tetragonal Al1 Cd1 Ga1 S4 (space group I-4, no. 82) was studied in LDA, where its average volume per atom equals 21 A^3/atom.
cubic Ag2 Ge1 Li1 (space group Fm-3m, no. 225) was studied in AM05, where its average volume per atom equals 16 A^3/atom. Measurements on Ag2 Ge1 Li1 (Fm-3m) find a volume of 15.82 Å³/atom (diffraction).
rhombohedral antimony was studied in PBEsol+D3, where its average volume per atom equals 29 A^3/atom. When Sb (R-3m) is measured, the volume is 30.21 Å³/atom (299 K, diffraction).
Within spline MEAM (force field), bcc tantalum (+0.5% (001) biaxial strain) is found to have an average volume per atom of 18 A^3/atom. In experiments on unstrained Ta (Im-3m), the volume is 18.01 Å³/atom (diffraction).
cubic Ag2 Al1 Sc1 (space group Fm-3m, no. 225) was studied in r2SCAN, where its average volume per atom equals 18 A^3/atom. In the lab, Ag2 Al1 Sc1 (Fm-3m) shows a volume of 17.68 Å³/atom (diffraction).
Within LDA, B1 barium selenide (at 1.5 GPa) is found to have an average volume per atom of 33 A^3/atom. When BaSe (Fm-3m) at ambient pressure is measured, the volume is 35.94 Å³/atom (diffraction).
body-centered tetragonal indium (under uniaxial strain of +3% in the [100] direction) was studied in r2SCAN, where its average volume per atom equals 26 A^3/atom. Measurements on unstrained In (I4/mmm) find a volume of 25.49 Å³/atom (diffraction).
MoSi2-type Ti2Pd (space group I4/mmm, no. 139) (-1.5% (001) biaxial strain) was studied in revPBE, where its average volume per atom equals 16 A^3/atom. In experiments on unstrained Ti2Pd (I4/mmm), the volume is 16.00 Å³/atom (diffraction).
rock-salt AgBr (space group Fm-3m) (at 8 GPa) was studied in PBE, where its average volume per atom equals 22 A^3/atom. When AgBr (Fm-3m) at ambient pressure is measured, the volume is 24.07 Å³/atom (diffraction).
cubic Laves phase SrIr2 was studied in PBEsol, where its average volume per atom equals 19 A^3/atom.
cubic boron phosphide (under uniaxial strain of +0.75% in the [111] direction) was studied in r2SCAN, where its average volume per atom equals 12 A^3/atom. Experiment gives unstrained BP (F-43m) a volume of 11.77 Å³/atom (diffraction).
Within PET-OMAD-S (machine-learned potential), A15 Mo3Si (space group Pm-3n) is found to have an average volume per atom of 14 A^3/atom. Experiment gives it a volume of 14.61 Å³/atom (diffraction).
Within rSCAN, trigonal Ge3 Si1 (space group P3m1, no. 156) is found to have an average volume per atom of 22 A^3/atom.
Within PBEsol, Y4Se3S (space group Pm-3m) is found to have an average volume per atom of 22 A^3/atom.
GeSiC2 (space group P-4m2) (-2% biaxial strain in the (100) plane) was studied in PBEsol, where its average volume per atom equals 11 A^3/atom.
tetragonal Ni2 Si2 Y1 (space group I4/mmm, no. 139) was studied in vdW-DF-cx, where its average volume per atom equals 15 A^3/atom. Experimentally, it has a volume of 14.97 Å³/atom (diffraction).
copper (at 16 GPa) was studied in MACE-MPA-0 (machine-learned potential), where its average volume per atom equals 11 A^3/atom. Experiment gives Cu (Fm-3m) at ambient pressure a volume of 11.50 Å³/atom (diffraction).
Within PBE, monoclinic aluminum sulfide (space group Cc, no. 9) is found to have an average volume per atom of 23 A^3/atom.
delafossite copper gallium oxide was studied in MACE-MPA-0 (machine-learned potential), where its average volume per atom equals 11 A^3/atom. In experiments on it, the volume is 11.32 Å³/atom (diffraction).
tetragonal Al1 Nb1 Ru2 (space group P4/mmm, no. 123) was studied in r2SCAN, where its average volume per atom equals 15 A^3/atom. Experiment gives Al1 Nb1 Ru2 (Fm-3m) a volume of 14.43 Å³/atom (diffraction).
Within PET-MAD-S 1.6 (machine-learned potential), hexagonal silicon carbide (space group P-6m2, no. 187) is found to have an average volume per atom of 11 A^3/atom. In the lab, SiC (24-layer polytype, R3m) shows a volume of 10.37 Å³/atom (diffraction).
Within PBEsol, α-quartz silica is found to have an average volume per atom of 13 A^3/atom. Experiment gives SiO2 (P3121) a volume of 12.62 Å³/atom (diffraction).
rock-salt NaBr (space group Fm-3m) was studied in PBE, where its average volume per atom equals 28 A^3/atom. In the lab, NaBr (Fm-3m) shows a volume of 26.65 Å³/atom (305 K, diffraction).
tetragonal Cd3 Se4 Sn1 (space group P4/mmm, no. 123) was studied in PBE, where its average volume per atom equals 25 A^3/atom.